Computed values

KAgRbIrH6 (F-43m) by r²SCAN (remark: without LO-TO splitting) -> highest optical phonon frequency at Γ 2261 1/cm
monoclinic Sn$_6$S$_5$Se (C2/m), in the Pb$_6$S$_5$Se lattice by GGA-PBEsol -> calculated band-gap energy 0.0 eV
InS (R-3m), -3% biaxial strain in the (0001) plane by rev-vdW-DF2 -> lowest zone-centre optic mode frequency (negative when imaginary) 46.18 1/cm
orthorhombic HfNi$_4$Ga intermetallic (Cmmm) by LDA -> electronic DOS in a window of about ±0.2 eV centered on the Fermi energy 0.631 states/eV per atom
ZnSiN2 (R-3m), +1.5% uniaxial strain along [0001], other dimensions held by HSE -> calculated band-gap energy 3.6 eV
tetragonal Ga$_2$PN (P4/mmm), (001) in-plane biaxial strain of +2.4% by r²SCAN (remark: doubtful) -> elastic strain energy 12.43 meV atom⁻¹
orthorhombic lithium tin oxide Li$_2$SnO$_3$ (Cmmm) by r²SCAN -> volume 10 Å³ per atom
hexagonal Ru$_2$Cu intermetallic (P$\bar{6}$m2), in the Ru$_2$Rh lattice by GGA-PBEsol -> lowest zone-centre optic mode frequency (negative when imaginary) 58.86 1/cm
ZrTiSe4 (P2/m) by r2SCAN+D3(BJ) -> volume 24 Å³ per atom; vs experimental value: volume 23.13 Å³/atom (diffraction)
tetragonal titanium platinum tin silicide Ti$_2$Pt$_2$SnSi (P$\bar{4}$m2), in the Ti$_2$Pt$_2$GeSi lattice by r²SCAN -> mean nearest-neighbour distance 2.539 Å, mean distance d$_{avg}$ of the 4 nearest atoms from the Sn site 2.624 Å
trigonal magnesium tin telluride MgSnTe$_2$ (P3m1) by SCAN -> hole eff. mass (directional harmonic avg.) 0.596 m₀
cubic Rb$_2$BiIO$_6$ (Fm$\bar{3}$m) by r²SCAN -> volume 15 Å³ per atom
Li3AlP2 (Ibam) by GGA-PBEsol -> B$_0$ 42 GPa
chalcopyrite ZnGeAs$_2$, +3.6% biaxial (001) strain at constant perpendicular cell length by r²SCAN -> lowest zone-centre optic mode frequency (negative when imaginary) 77.76 1/cm
rhombohedral Ba$_2$SrTeO$_6$ (R$\bar{3}$) by GGA-PBEsol (remark: doubtful: the cell is unstable against strain in DFT) -> c$_{11}$ 142.4 GPa, c$_{12}$ 108.0 GPa, c$_{13}$ 77.56 GPa, c$_{33}$ 159.0 GPa, c$_{44}$ 24.25 GPa
Sn4Si3Ge (Cm) by r²SCAN -> volume 28 Å³ per atom
orthorhombic palladium boride PdB (Cmcm) by GGA-PBEsol -> B$_0$ 241 GPa
zinc blende AlAs (F$\bar{4}$3m), (001) in-plane biaxial strain of +0.75% by SG4 -> calculated minimum direct band gap 1.816 eV; vs experimental value: unstrained AlAs (zincblende, F-43m): smallest direct gap 3.03 eV (300 K, excitonic gap, high impurity content, photoluminescence)
tetragonal Nb$_5$Mo$_3$ intermetallic (P4/mmm), (100) in-plane biaxial strain of +1% by GGA-PBEsol (remark: without LO-TO splitting) -> highest optical phonon frequency at Γ 250 1/cm
triclinic Ba$_3$As$_3$P$_3$N$_8$O$_6$ (P1) by GGA-PBEsol (remark: doubtful: the cell isn't fully relaxed) -> CBM effective mass 0.57 m₀
orthorhombic ZrSc intermetallic (Pbcm), SL with (m, n) = (2, 2) by r²SCAN -> average distance from Sc to its 12 nearest neighbors 3.262 Å
orthorhombic MgCu$_2$SiSe$_4$ (Pmn2$_1$), +6.75% shear, axes [010] and [100] by r²SCAN -> mean nearest-neighbour distance 2.357 Å, shortest center-to-vertex distance in the Si coordination polyhedron 2.289 Å, longest Si–neighbour distance in the first coordination sphere 2.310 Å
La3Y3Au4Zn2 (I4/mmm) by AM05 -> calculated band-gap energy 0.0 eV
InSnCrF6 (P3) by HSE -> calculated band-gap energy 3.5 eV
rhombohedral TeSeO$_6$ (R$\bar{3}$), SL with (m, n) = (1, 1) by TASK -> CBM effective mass 0.55 m₀
orthorhombic titanium carbide Ti$_6$C (Cmmm) by MS-PBEl -> volume 16 Å³ per atom
hexagonal niobium iridium germanide NbIrGe (P$\bar{6}$m2) by mBEEF -> electronic DOS in a window of about ±0.2 eV centered on the Fermi energy 0.276 states/eV per atom, ⟨v$_F$⟩ 4.603 10⁵ m/s
Ca4MgAg (P4/mmm) by GGA-PBEsol -> basal-plane ρλ 13.49 10⁻¹⁶ Ω m², ρ$_{0λ}$ along c 17.14 10⁻¹⁶ Ω m², Voigt-Reuss-Hill Poisson ratio ν$_{VRH}$ 0.276, longitudinal sound speed in the polycrystalline material 4.108 km/s, shear sound speed (polycrystalline) 2.287 km/s, Debye temperature derived from elastic moduli 240.0 K
rhombohedral Ag$_3$InSnBi intermetallic (R3) by HSE -> calculated band-gap energy 0.0 eV
trigonal indium bismuth chloride InBiCl$_6$ (P312) by vdW-DF-cx -> volume 29 Å³ per atom
monoclinic cesium sodium silver fluoride Cs$_2$Na$_3$AgF$_6$ (C2) by DD-r2SCANH -> calculated band-gap energy 7.8 eV
Mo4S3Se3Te2 (P3m1) by rVV10 -> formation enthalpy -0.4 eV/atom